Simulation summary

## Ti3S2Se4 (P3m1)
DFT (LDA) results
mean atomic volume: 19.2 A^3/atom

## Ca$_2$ZrHfO$_6$ (Fm$\bar{3}$m, no. 225)
DFT-r2SCAN results
mean atomic volume: 13.7 A^3/atom

## B4N3Sb (P-6m2)
PBE+D3(BJ) results
mean atomic volume: 12.8 A^3/atom

## alpha-cristobalite SiO2 (P41212), +3.6% biaxial strain in the (001) plane
CHGNet 0.3.0 (machine-learned potential) results
mean atomic volume: 16.8 A^3/atom
measured: unstrained SiO2 (P41212): volume 14.27 Å³/atom (296 K, diffraction)

## B2 TiAu (Pm-3m)
DFT-r2SCAN results
mean atomic volume: 17.3 A^3/atom
measured: volume 17.23 Å³/atom (diffraction)

## Pt$_3$Sn$_7$ (Im$\bar{3}$m, no. 229)
PET-OMAD-S (machine-learned potential) results
mean atomic volume: 22.0 A^3/atom

## ZrP$_2$S$_6$ (Fdd2, no. 43)
MACE-MPA-0 (machine-learned potential) results
mean atomic volume: 28.5 A^3/atom

## Hf2Zr2CN3 (Imm2), +2% biaxial strain in the (010) plane
PET-OMAD-S (machine-learned potential) results
mean atomic volume: 12.2 A^3/atom

## cubic perovskite SrNbO$_3$
DFT-PBEsol results
mean atomic volume: 13.0 A^3/atom
measured: SrNbO3 (Pnma): volume 13.07 Å³/atom (diffraction)

## TiVO$_4$ (I$\bar{4}$m2, no. 119), +0.75% biaxial strain in the (001) plane
DFT (LDA) results
mean atomic volume: 10.7 A^3/atom

## PtMnO$_2$ (P4/mmm, no. 123)
DFT-PBE results
mean atomic volume: 11.7 A^3/atom

## TiSiC$_2$ (R3m, no. 160), -1% biaxial strain in the (0001) plane
DFT-r2SCAN results
mean atomic volume: 11.5 A^3/atom

## HgZnS$_2$ (P3m1, no. 156), +0.5% biaxial strain in the (10-10) plane
DFT-PBEsol results
mean atomic volume: 22.3 A^3/atom

## ScIn$_2$GaO$_6$ (R3, no. 146)
DFT-r2SCAN results
mean atomic volume: 11.7 A^3/atom

## Sr$_2$SnPbO$_6$ (P4/mmm, no. 123)
MACE-MPA-0 (machine-learned potential) results
mean atomic volume: 14.9 A^3/atom

## Nb$_2$Mo$_2$S$_5$Se$_3$ (P3m1, no. 156)
GFN1-xTB (tight binding) results
remark: doubtful: it relaxed to a cell whose proportions differ from the given one's by over 8%
mean atomic volume: 17.6 A^3/atom

## TiMo$_2$Si$_2$C$_5$ (R3m, no. 160), +4.5% uniaxial strain along [1-100]
DFT-PBE results
mean atomic volume: 12.2 A^3/atom

## MnVAsP (P3m1), at 4.5 GPa
CHGNet 0.3.0 (machine-learned potential) results
mean atomic volume: 13.2 A^3/atom

## HfSnO4 (P21/c), +1% uniaxial strain along [001]
SevenNet-l3i5 (machine-learned potential) results
mean atomic volume: 12.7 A^3/atom

## Cs$_4$Au$_6$S$_5$ (P31m, no. 157), at 1 GPa
DFT-PBEsol results
mean atomic volume: 30.1 A^3/atom
measured: Cs4Au6S5 (P31m) at ambient pressure: volume 32.04 Å³/atom (diffraction)

## ZrZn3 (Pm-3m)
PET-OMat-S (machine-learned potential) results
mean atomic volume: 16.9 A^3/atom

## HfZrSe$_4$ (P4/mmm, no. 123)
DFT-PBE results
mean atomic volume: 23.7 A^3/atom

## Si$_7$C (P3m1, no. 156), -0.8% uniaxial strain along [11-20]
DFT-PBE results
mean atomic volume: 17.8 A^3/atom

## Al2Cu (P-3m1), +2% biaxial strain in the (0001) plane
DFT-PBEsol results
mean atomic volume: 14.8 A^3/atom
measured: unstrained Al2Cu (I4/mcm): volume 14.96 Å³/atom (diffraction)

## HfN (P-6m2)
DFT-PBE results
mean atomic volume: 12.1 A^3/atom
measured: HfN (Fm-3m): volume 11.53 Å³/atom (diffraction)

## MgZnO$_2$ (R$\bar{3}$m, no. 166), -1% biaxial strain in the (0001) plane
DFT (LDA) results
mean atomic volume: 9.1 A^3/atom

## wurtzite InN (P63mc)
TPSS results
mean atomic volume: 16.0 A^3/atom
measured: volume 15.39 Å³/atom (diffraction)

## Ta$_3$N$_5$ (Imm2, no. 44), -3% biaxial strain in the (001) plane
PET-OMAD-S+D3(BJ) (machine-learned potential) results
mean atomic volume: 10.6 A^3/atom
measured: unstrained Ta3N5 (Cmcm): volume 12.73 Å³/atom (diffraction)

## Al4HfZrC5 (R3m), at 6 GPa
DFT (LDA) results
mean atomic volume: 11.3 A^3/atom

## Cu$_3$Mg$_2$CdP$_4$ (P$\bar{4}$2m, no. 111)
DFT-PBEsol results
mean atomic volume: 17.8 A^3/atom

## wolframite-type ZnWO$_4$, -1% biaxial strain in the (100) plane
DFT-PBE results
mean atomic volume: 11.3 A^3/atom
measured: unstrained ZnWO4 (P2/c): volume 11.07 Å³/atom (293 K, diffraction)

## MnSiP (Cmce, no. 64)
DFT-PBE results
mean atomic volume: 12.4 A^3/atom